DFT results

r²SCAN predicts that HfPtO4 (space group I41md) (on the lattice of GePtO4) (remark: without LO-TO splitting) has a highest-frequency Γ mode without LO–TO splitting of 979 cm⁻¹.
GAM gives Ca4 Cl1 I1 N2 (space group R3̄m, #166) (+1.2% biaxial strain parallel to (112̄0)) a V/N of 22 Å³/atom.
PBEsol predicts that Fe1 Ga2 Te4 (space group P4̄2m, #111) (remark: not the ground state) has a ΔH_f of -0.1 eV/atom.
HSE06 gives Ga1 La1 Se2 (space group Pm, #6) a calculated min. direct gap of 1.578 eV and an orientationally averaged effective hole mass (harmonic average) of 0.318 mₑ.
r²SCAN predicts that rhombohedral potassium niobium oxide (space group R3m, #160) ([112̄0], [11̄00] shear strain component = +3%) has an average nearest-neighbor distance ⟨d_NN⟩ of 2.056 Å, a minimum first-shell distance around O of 1.874 Å and a longest center-to-vertex distance in the O coordination polyhedron of 2.191 Å.
PBEsol gives La1 Pt2 Sn2 (space group I4/mmm, #139) a room-temperature resistivity of 16 μΩ·cm.
LDA predicts that NaCl-type indium(III) phosphide (-0.5% biaxial strain parallel to (110)) has a DOS near E_F (about ±0.2 eV) of 0.511 states/eV per atom, an avg. Fermi velocity v_F of 7.880 10⁵ m/s, a strain energy of 0.605 meV per atom and an avg. in-plane stress (+ = tension) of -0.871 GPa.
HSE06 gives LaScS2 (space group R3m) (remark: doubtful) an avg. Fermi velocity v_F of 3.819 10⁵ m/s.
r²SCAN gives TaNb2Pt3 (space group P4/mmm) a (ρλ)_c of 9.678 10⁻¹⁶ Ω m².
SevenNet-0 (machine-learned potential) gives F5 In1 Sn1 (space group Immm, #71) (+0.75% biaxial strain parallel to (001)) a V/N of 21 Å³/atom.
rVV10 gives PtPd2In3 (space group P4/mmm) a V/N of 19 Å³/atom.
LDA predicts that Al2 Cu4 Ti1 Zn1 (space group P4/mmm, #123) has a DOS near E_F (about ±0.2 eV) of 0.386 states/eV per atom.
HSE06 predicts that Na2LiO3 (space group Cm) has a calculated energy band gap of 3.6 eV.
mBJ predicts that Ga3 In1 Sb4 (space group Pmm2, #25) has a calculated min. direct gap of 0.549 eV. When Ga0.75In0.25Sb (alloy, F-43m) is measured, the band gap is 0.5 eV (polycrystal, 300 K, electrical and optical).
LDA gives Cu1 Ga1 Y2 (space group Fm3̄m, #225) a DOS near E_F (about ±0.2 eV) of 0.863 states/eV per atom and an avg. Fermi velocity v_F of 2.147 10⁵ m/s.
r²SCAN gives Cu1 Ge2 La2 Pt1 (space group P6̄m2, #187) a ΔH_f of -1.0 eV/atom.
PBEsol predicts that H4 K1 Mg1 Rb1 (space group I4mm, #107) (pressure: 15 GPa) has a static relative permittivity of 6.
PBEsol gives Be1 Cd2 S1 Se2 (space group P3m1, #156) (remark: doubtful) a static relative permittivity of 10.
LDA predicts that Co1 Pt5 (space group P4/mmm, #123) has a DOS near E_F (about ±0.2 eV) of 1.451 states/eV per atom, a spin polarization P close to the Fermi level of -7.39 % and a max. atomic spin moment m_s of 1.871 Bohr magnetons.
r²SCAN+rVV10 predicts that O3 Sn1 Ti1 (space group P2₁/m, #11) has an orientationally averaged effective hole mass (harmonic average) of 1.127 mₑ.
HSEsol predicts that La2 Mg1 Sc1 (space group Pmm2, #25) has a calculated energy band gap of 0.0 eV.
PBEsol predicts that lutetium orthoborate (space group Pmmn, #59) has a V/N of 12 Å³/atom. In the lab, LuBO3 (R-3c) shows a volume of 11.31 Å³/atom (diffraction).
PET-OMAD-S (machine-learned potential) gives WRu2Ga (space group Fm-3m) (remark: doubtful: the cell is unstable against strain in DFT) an elastic tensor component C11 of 259.1 GPa, an elastic tensor component C12 of 266.6 GPa and an elastic tensor component C44 of 115.5 GPa.
PBEsol gives Al2 Ni4 Sc1 Ti1 (space group P4/mmm, #123) an elastic tensor component C33 of 217.4 GPa, an elastic tensor component C44 of 89.10 GPa, a Poisson's ratio ν_H in the Hill approximation of 0.310, an aggregate compressional wave velocity V_P of 6.414 km/s, a shear sound speed (polycrystalline) of 3.368 km/s and a Θ_D (elastic) of 478.4 K.
r²SCAN+D3(BJ)-ATM predicts that Ag3 K1 Se4 Sn1 (space group P4̄3m, #215) has an orientationally averaged effective hole mass (harmonic average) of 0.768 mₑ.
PBEsol gives Cd1 Mg3 Ti8 (space group C2/m, #12) (remark: doubtful: the average over energy may be far from the value at the Fermi level itself, and can even change the other way) a DOS near E_F (about ±0.4 eV) of 0.749 states/eV per atom.
rev-vdW-DF2 predicts that N4 Ta3 Zr1 (space group P6̄m2, #187) (with the lattice vectors of Ta₃NbN₄) has a DOS near E_F (about ±0.2 eV) of 0.269 states/eV per atom.
HSE06 gives Br1 I1 Na2 (space group R3̄m, #166) (remark: without LO-TO splitting) a highest-frequency Γ mode without LO–TO splitting of 178 cm⁻¹.
SevenNet-0 (machine-learned potential) gives Bi1 Cu3 Se4 (space group I4̄2m, #121) a ΔH_f of -0.2 eV/atom.
r²SCANh gives davemaoite (monocalcium silicate) (space group Pm3̄m, #221) a calculated min. direct gap of 6.932 eV.
PBEsol predicts that Ir3 Pd1 Y4 (space group P4/mmm, #123) has a calculated energy band gap of 0.0 eV.
BLYP gives In1 Ni2 Sb1 (space group P6̄m2, #187) a V/N of 19 Å³/atom.